Task: estimate the DFT-r2SCAN result for tetragonal Co-Al compound Co3Al4 in I4/mmm ((001) in-plane biaxial strain of -0.75%) (remark: doubtful).
Answer: mean atomic volume 12 Å^3/atom

Task: estimate the DFT-r2SCAN result for hexagonal Sr-Pt-Cu compound SrPtCu4 in P-6m2.
Answer: ΔEf -0.3 eV atom⁻¹

Q: What does DFT-r2SCAN give for tetragonal Hf-Pd-Ag compound HfPdAg in I4mm (+0.5% strain applied along the [110] axis)?
A: The mean atomic volume is 18 Å^3/atom.

Task: estimate the DFT-r2SCAN result for C54 TiGe2 in Fddd (ε = +3% along [100], all other strain components zero).
Answer: mean nearest-neighbour (NN) spacing 2.631 angstrom, d_min(Ge–first shell) 2.631 angstrom and maximum first-shell bond length around germanium 2.985 angstrom

Q: What does DFT-r2SCAN give for Al5GaN5As in P1 (+1.2% biaxial strain in the (001) plane)?
A: The mh* (harmonic average over directions) is 0.749 m₀, the E_strained − E_unstrained is 3.232 meV per atom and the mean in-plane stress σ∥ (positive = tensile) is 3.509 GPa.

Q: What does BLYP give for rhombohedral W2NiLa2Sr2O12 in R-3m?
A: The maximum spin magnetic moment on a single atom is 1.550 μ_B.
Measurements on W2NiLa2Sr2O12 (R-3) find an ordered moment of 1.84 μB (for Ni, 1.7 K, neutron powder diffraction).

Q: What does LDA+U give for BaAl2TiO6 in R-3 (remark: doubtful)?
A: The mh* (harmonic average over directions) is 1.988 m₀.

Task: estimate the DFT-PBEsol result for RuIrCo in P3m1 (at 8 GPa).
Answer: volume change -2.425 %

Q: What does DFT-PBEsol give for MnNiGa in P63/mmc?
A: The mean atomic volume is 12 Å^3/atom.

Task: estimate the revM06 result for pyrite-type GeO2.
Answer: calculated Eg 5.4 eV
Measurements on GeO2 (rutile, P42/mnm) find a band gap of 4.68 eV.

Task: estimate the SevenNet-l3i5 (machine-learned potential) result for tetragonal Mn-Fe-Pd compound MnFePd2 in I4/mmm (remark: not the ground state).
Answer: C44 70.65 GPa, Poisson's ratio (Voigt–Reuss–Hill average) 0.359, longitudinal sound velocity vl (polycrystalline) 5.024 km s⁻¹, transverse elastic wave velocity in the polycrystal 2.358 km s⁻¹ and elastic Debye temperature θD 323.1 K

Task: estimate the PET-OMat-S (machine-learned potential) result for cubic hafnium gold nitride (Hf3AuN) in Pm-3m.
Answer: mean atomic volume 17 Å^3/atom

Task: estimate the DFT-r2SCAN result for trigonal magnesium beryllium cadmium telluride (MgBeCd2Te4) in P3m1 (remark: without LO-TO splitting).
Answer: highest phonon wavenumber at q = 0 (without LO–TO splitting) 454 1/cm

Task: estimate the DFT-r2SCAN result for Cu3Co4Ni5 in Pmm2 (at 20 GPa).
Answer: magnetic moment per atom 0.9 Bohr magnetons per atom

Q: What does DFT-r2SCAN give for tetragonal Ti-Mn-Au compound Ti4MnAu3 in P4/mmm?
A: The a-axis length is 2.984 angstrom, the unit cell dimension c is 14.36 angstrom, the calculated density is 10.87 g/cm3 and the mean nearest-neighbour (NN) spacing is 2.731 angstrom.

Task: estimate the LAK result for tetragonal strontium iron tantalum oxide (Sr2FeTaO6) in P4/mmm.
Answer: D(E) averaged from about 0.2 eV below to about 0.2 eV above EF 0.106 states/eV per atom, spin polarisation near the Fermi level -62.48 % and maximum spin magnetic moment on a single atom 4.149 μ_B

Q: What does SOGGA11 give for orthorhombic Mn-Ni-Cu compound MnNi5Cu6 in Immm (at 6 GPa)?
A: The magnetic moment per atom is 0.4 Bohr magnetons per atom.

Q: What does HSE06@PBE give for orthorhombic SnSSe in I212121?
A: The calculated Eg is 2.5 eV.
Experimentally, SnSSe (alloy, P-3m1) has a band gap of 1.59 eV (nanostructure, diffuse reflectance).

Task: estimate the SevenNet-0 (machine-learned potential) result for orthorhombic Mn-Co compound Mn5Co in Amm2.
Answer: ΔEf 0.0 eV atom⁻¹

Task: estimate the DFT-PBEsol result for BaCaPH in P63mc.
Answer: effective mass of electrons 1.74 m₀

Task: estimate the DFT-HSE06 result for tetragonal Sr2OTe in P4/nmm (at 6 GPa).
Answer: mean atomic volume 25 Å^3/atom

Q: What does DFT-PBEsol give for orthorhombic ordered Cd0.25Zn0.75S0.5Se0.5 in Pmm2?
A: The ΔEf is -0.7 eV atom⁻¹.

Task: estimate the DFT-PBEsol result for rhombohedral barium scandium oxide (Ba3Sc4O9) in R-3 ((0001) in-plane biaxial strain of -1%).
Answer: mean in-plane stress σ∥ (positive = tensile) -2.982 GPa

Task: estimate the rVV10 result for CSe2 in Pbcn (at 4 GPa).
Answer: enthalpy difference with respect to the P42/mnm structure -25.09 meV per atom